Simulation summary

| compound | symmetry | case | theory | remark | E<sub>f</sub> [eV/atom] | expt. |
|---|---|---|---|---|---|---|
| Ge<sub>2</sub>SbAlTe<sub>5</sub> | P3m1, trigonal | P3m1 order with 10% unlike pairs | rev-vdW-DF2 | - | -0.15 | - |
| Ti-Ta-Ru-Co compound TiTaRuCo | Pmmm, orthorhombic | - | PBEsol | - | -0.38 | - |
| indium gallium aluminum nitride (InGa<sub>4</sub>AlN<sub>6</sub>) | Cm, monoclinic | - | PBE | - | -0.48 | - |
| lithium niobium selenide (Li<sub>2</sub>NbSe<sub>2</sub>) | P-4m2, tetragonal | - | PBEsol | - | -0.57 | - |
| rhombohedral germanium selenide | R3m, rhombohedral | - | LDA | - | -0.25 | GeSe (Pnma): formation enthalpy = -50.3 kJ/mol (298.15 K) |
| ordered GaP<sub>0.6</sub>As<sub>0.4</sub> | Imm2, orthorhombic | - | PET-OMAD-S+D3(BJ) (machine-learned potential) | - | -0.33 | - |
| Mn-Fe-Pd compound Mn<sub>2</sub>FePd | P4/mmm, tetragonal | - | PBEsol | - | 0.08 | - |
| SbNiS<sub>3</sub> | C2/m, monoclinic | - | optB86b-vdW | doubtful: it includes the strain energy of another functional's geometry | -0.24 | - |
| ordered Ge₂AsBr₀.₅I₀.₅ | Cm | - | PET-MAD-S 1.6 (machine-learned potential) | - | 0.03 | - |
| InBSb<sub>2</sub> | R3m, rhombohedral | - | PET-OMat-S (machine-learned potential) | - | 0.42 | - |
| Pt-In-Al compound Pt<sub>3</sub>In<sub>5</sub>Al | P3m1, trigonal | - | MACE-MPA-0 (machine-learned potential) | - | -0.53 | - |
| W-Fe compound WFe | Cmmm, orthorhombic | - | PBE+rVV10L | doubtful: it includes the strain energy of another functional's geometry | 0.15 | - |
| ordered Li<sub>4</sub>Ba<sub>0.5</sub>Sr<sub>0.5</sub>B<sub>2</sub>O<sub>6</sub> | Cmmm, orthorhombic | - | MACE-MPA-0 (machine-learned potential) | - | -2.54 | - |
| platinum silicide | P2<sub>1</sub>3, cubic | - | PW91 | - | -0.43 | PtSi (Pnma): formation enthalpy = -120 kJ/mol, or -0.62 eV/atom (298.15 K) |
| ordered HgCl<sub>0.5</sub>I<sub>0.5</sub> | I4mm, tetragonal | - | PBEsol | - | -0.47 | - |
| Ta5C6 | P63/mcm | - | PET-OMat-S (machine-learned potential) | - | -0.23 | - |
| Au-Sn compound Au<sub>3</sub>Sn | Pm-3m, cubic | - | PBEsol | - | -0.03 | - |
| AlB3N2Sb2 | Pmm2 | - | rev-vdW-DF2 | - | 0.32 | - |
| Eu-Au-In compound Eu<sub>2</sub>Au<sub>2</sub>In | P4/mbm, tetragonal | - | PBE+U | - | -0.69 | - |
| GeSiCSn | P3m1, trigonal | - | r²SCAN | - | 0.36 | - |
| Heusler ScCu2In | Fm-3m | - | SevenNet-0 (machine-learned potential) | - | -0.33 | - |
| strontium titanium niobium selenide (Sr<sub>2</sub>TiNbSe<sub>6</sub>) | P4/mmm, tetragonal | - | SevenNet-0 (machine-learned potential) | - | -1.21 | - |
| potassium tin selenide (K<sub>2</sub>Sn<sub>2</sub>Se<sub>5</sub>) | C2/c, monoclinic | - | PET-OMat-S (machine-learned potential) | - | -0.73 | - |
| ordered Sc<sub>0.5</sub>Ga<sub>0.5</sub>N | P4/mmm, tetragonal | - | LDA | - | -1.29 | - |
| ordered TaWSe<sub>2.5</sub>Te<sub>1.5</sub> | P3m1, trigonal | - | rev-vdW-DF2 | - | -0.47 | - |
| Ag-In compound AgIn<sub>3</sub> | P4/mmm, tetragonal | - | MACE-MPA-0 (machine-learned potential) | - | 0.00 | - |
| ordered Hf<sub>0.5</sub>Zr<sub>0.5</sub>O<sub>2</sub> | P2<sub>1</sub>/c, monoclinic | - | PBE | doubtful: it includes the strain energy of another functional's geometry | -3.47 | - |
| MgZnTe2 | P3m1 | - | r²SCAN | doubtful: it includes the strain energy of another functional's geometry | -0.78 | - |
| NaGaTe2 | R3m | - | rev-vdW-DF2 | - | -0.29 | - |
| Mn-Co-Pd compound MnCo<sub>2</sub>Pd | P4mm, tetragonal | - | PBE | - | 0.01 | - |
| Ti3CN2 | C2/m | - | AM05 | doubtful: it includes the strain energy of another functional's geometry | -1.54 | - |
| europium neodymium sulfide (EuNd<sub>2</sub>S<sub>4</sub>) | I-42d, tetragonal | - | PBE+U | - | -2.37 | - |